- CdAl2S4 [P-42m]: DFT (PBEsol) lowest zone-centre optic mode frequency (negative when imaginary) 82.32 cm⁻¹
- YLuCo4Ge4 [Cmmm, orthorhombic]: PET-OMat-S (machine-learned potential) polycrystalline transverse sound velocity 2.850 km s⁻¹, elastic Debye temperature θD 377.6 K
- Ac2SeSCl2 [P-4m2, tetragonal]: rVV10 (remark: doubtful: it includes the strain energy of another functional's geometry) formation energy referenced to the F-43m phases of AcSCl and AcSeCl 3.346 meV per atom
- zinc-blende ZnSe, ε_[110] = +2.25%, uniaxial: mBEEF mean atomic volume 23 A^3/atom [experiment: unstrained ZnSe (F-43m): volume = 22.76 Å³/atom (diffraction)]
- RhZn2Al6 [P-62m, hexagonal]: hybrid DFT (HSE06) (remark: doubtful) N(E) within ~0.2 eV of EF 0.285 states/eV per atom
- GaAl4N2As3 [R3m, rhombohedral]: DFT (PBEsol) N(E) within ~0.2 eV of EF 0.073 states/eV per atom
- MoMnFeAl [P4mm, tetragonal], under biaxial strain of +3.6% in the (100) plane, other dimensions fixed: hybrid DFT (HSE06) N(E) within ~0.2 eV of EF 0.200 states/eV per atom, Fermi-surface average of vF 3.899 10⁵ m/s, energy difference ΔE with respect to the unstrained lattice 51.37 meV per atom, average in-plane normal stress (+ tensile, − compressive) 16.95 GPa
- YGaH6 [R-3m, rhombohedral], under biaxial strain of +2% in the (0001) plane, other dimensions fixed: DFT (r2SCAN) mean nearest-neighbour (NN) spacing 1.809 Å, smallest first-neighbour distance of gallium 1.720 Å, maximum first-shell Ga–neighbour separation r_max 1.720 Å
- rock-salt tin monotelluride, uniaxial [001] strain of -2.25%, laterally clamped: DFT (PBEsol) energy difference ΔE with respect to the unstrained lattice 7.476 meV per atom, uniaxial stress σ (positive in tension) -3.584 GPa
- Sr4AsBiO [I4mm, tetragonal]: PBEsol+D3 electron band mass 0.19 m_0
- SrCa5O6 [C2/m, monoclinic], (001) biaxial strain, ε = -0.5%: N12 energy difference ΔE with respect to the unstrained lattice 0.691 meV per atom, average in-plane normal stress (+ tensile, − compressive) -1.208 GPa
- ZrNbGe [P4/nmm]: hybrid DFT (HSE06) calculated band gap Eg 0.0 eV